HSE06 hybrid DFT predicts that Cl$_6$Li$_2$RbY (space group R-3) (strained +1.8% in shear between [0001] and [1-100]) has a calculated minimum vertical band gap of 6.850 eV, an E$_{strained}$ − E$_{unstrained}$ of 0.144 meV/atom and a τ$_{shear}$ of 0.086 GPa.
SOGGA11-X predicts that CdZn2Se2Te (space group Cmc21) has a calculated minimum vertical band gap of 3.739 eV.
r2SCAN meta-GGA predicts that cubic calcium hexafluorozirconate ((001) in-plane biaxial strain of +0.8%) has a frequency of the lowest Γ-point optical mode (negative values denote imaginary frequencies) of 36.06 cm^-1, an average high-frequency dielectric constant of 1.889, a directionally averaged long-wavelength refractive index of 1.374 and a birefringence (n$_e$ − n$_o$) of 0.000.
MACE-MPA-0 (machine-learned potential) predicts that K$_6$OZn$_3$ (space group C2/m) (using the K$_6$Hg$_3$O cell parameters) (remark: without LO-TO splitting) has a highest phonon wavenumber at q = 0 (without LO–TO splitting) of 245 cm^-1.
HSE06 hybrid DFT predicts that In$_2$LaRh$_2$Zn (space group Cccm) has a formation energy of -0.64 eV/atom.
PET-OMat-S (machine-learned potential) predicts that Ag$_3$La$_4$Zn (space group P4/mmm) (pressurized to 8 GPa) has a V/N of 24.3 Å^3/atom.
RPA@r2SCAN predicts that KBiS2 (space group P-3m1) has a formation energy of -0.94 eV/atom.
optB86b-vdW predicts that tin sesquisulfide (space group C2/m) has a near-Fermi-level density of states (DOS, window half-width ≈ 0.2 eV) of 0.283 states/eV per atom.
DFT (PBEsol) gives Cs2Ga2BrCl5 (space group P1) (+2% biaxial strain in the (001) plane, other dimensions held) (remark: without LO-TO splitting) a highest phonon wavenumber at q = 0 (without LO–TO splitting) of 354 cm^-1.
r2SCAN meta-GGA gives Hg$_2$SeTe$_2$Zn (space group Cm) a formation energy of -0.35 eV/atom.
HISS gives AuZn3 (space group Pm-3m) a bulk modulus B of 107 GPa.
rVV10 gives α-PbO (space group P4/nmm) (+1.5% biaxial strain in the (110) plane) a calculated bandgap of 1.28 eV. Experiment gives unstrained PbO (tetragonal alpha-PbO, P4/nmm) a band gap of 1.9 eV (optical measurement).
MEAM (force field) predicts that L12 Fe3Pt (space group Pm-3m) (-2.4% biaxial strain in the (110) plane) has a V/N of 12.3 Å^3/atom. Experimentally, unstrained Fe3Pt (Pm-3m) has a volume of 14.49 Å³/atom (diffraction).
r2SCAN meta-GGA gives ScHf2N (space group Cmmm) a formation energy of -0.98 eV/atom.
HLE17 gives Cu$_7$Zn (space group Fm-3m) a near-Fermi-level density of states (DOS, window half-width ≈ 0.2 eV) of 0.283 states/eV per atom.
HSE06 hybrid DFT gives Pd3Au (space group I4/mmm) (-2.25% biaxial strain in the (100) plane) a near-Fermi-level density of states (DOS, window half-width ≈ 0.2 eV) of 0.812 states/eV per atom, a mean Fermi velocity ⟨v$_F$⟩ of 3.946 10⁵ m/s, an E$_{strained}$ − E$_{unstrained}$ of -1.392 meV/atom and an average in-plane stress (σ$_{xx}$ + σ$_{yy}$)/2 (tensile > 0) of 0.207 GPa.
PET-OMat-S (machine-learned potential) gives C$_3$NbTaTi (space group P4mm) a V/N of 11.0 Å^3/atom.
HSE06 hybrid DFT predicts that Hf$_2$PdSi$_2$ (space group Immm) has a frequency of the lowest Γ-point optical mode (negative values denote imaginary frequencies) of 121.6 cm^-1.
rSCAN predicts that Al$_2$CoTi (space group P4/mmm) has a net spin moment of 0.41 μB per atom.
MACE-MPA-0 (machine-learned potential) gives Ru$_2$Y$_2$Zn (space group Immm) a G$_{VRH}$ of 35.95 GPa, a VRH-averaged elastic modulus E of 96.21 GPa, a ν$_{VRH}$ of 0.338, a longitudinal sound velocity v$_l$ (polycrystalline) of 4.491 km s⁻¹, a transverse elastic wave velocity in the polycrystal of 2.222 km s⁻¹ and a Debye characteristic temperature from elastic data of 272.2 K.
DFT (PBEsol) gives ordered In$_{0.25}$Ga$_{0.75}$As$_{0.25}$Sb$_{0.75}$ (space group P3m1) a formation energy of -0.10 eV/atom.
MS-B86bl predicts that As$_5$Ta$_3$ (space group Cmcm) has a near-Fermi-level density of states (DOS, window half-width ≈ 0.4 eV) of 0.465 states/eV per atom.
r2SCAN meta-GGA predicts that Mg2Mo3O8 (space group P63mc) (remark: doubtful: the cells may differ in a second way, such as a distortion that only some of them made, so their differences needn't come from the stated change; without LO-TO splitting) has a highest phonon wavenumber at q = 0 (without LO–TO splitting) of 857 cm^-1.
r2SCAN+SOC gives PdSi$_2$Zr$_2$ (space group Immm) a V/N of 17.0 Å^3/atom.